Calculated properties

Q: What does r2SCAN, corrected for spin-orbit coupling give for monoclinic GaTe (No. 12)?
A: The theoretical minimum vertical gap between the valence and conduction bands is 1.46 eV.
As measured, it has a band gap of 1.66 eV (298 K).

Task: estimate the G0W0 from r2SCAN result for orthorhombic Ag8GeS6 (geometry: r2SCAN).
Answer: theoretical minimum vertical gap between the valence and conduction bands 1.50 eV
In the lab, it shows a band gap of 1.39 eV (single crystal, photocurrent quantum yield spectra).

Q: What does PBE0 give for alunite (KAl3(SO4)2(OH)6)?
A: The elastic constant C33 is 58.8 GPa, the elastic constant C44 is 36.8 GPa and the elastic constant C66 is 67.7 GPa.

Task: estimate the PBE+D3 result for LiGaO2 (No. 33).
Answer: elastic constant C33 157 GPa, elastic constant C44 48.9 GPa and elastic constant C66 50.0 GPa

Q: What does revPBE give for Ce7Ni3 (No. 186)?
A: The cell length a is 9.657 Å and the lattice parameter c is 6.046 Å.

Q: What does B3LYP give for CaCu5-type LaNi5 (No. 191)?
A: The total magnetic moment per atom is 0.27 μ_B/atom.

Q: What does OFR2 give for ottemannite Sn2S3 (No. 62)?
A: The cell length a is 8.979 Å, the lattice parameter b is 3.754 Å and the lattice parameter c is 14.048 Å.
Experiment gives it a = 8.878, b = 3.751, c = 14.02 Å (diffraction, on the paper's own axes).

Q: What does r2SCAN0 give for LaPt (No. 63)?
A: The atomic volume is 25.3 Å^3/atom.

Q: What does DFT-PBE give for Zn2MoO4(TeO3) (No. 4)?
A: The cell length a is 5.211 Å, the lattice parameter b is 8.762 Å, the lattice parameter c is 7.396 Å and the unit-cell angle β is 100.96 deg.

Task: estimate the revTPSS result for Ca4LaO(BO3)3 (No. 8).
Answer: atomic volume 13.0 Å^3/atom
In experiments on Ca4LaO(BO3)3 (Cm), the volume is 13.01 Å³/atom (diffraction).

Task: estimate the HSE06 with spin-orbit coupling result for RbBiGeS4 (No. 14) (structure relaxed with r2SCAN+rVV10).
Answer: theoretical band gap 2.17 eV
As measured, RbBiGeS4 (monoclinic) has a band gap of 2.23 eV.

Q: What does r2SCAN+U give for perovskite KNiF3?
A: The elastic constant C33 is 165 GPa, the elastic constant C44 is 38.9 GPa and the elastic constant C66 is 38.9 GPa.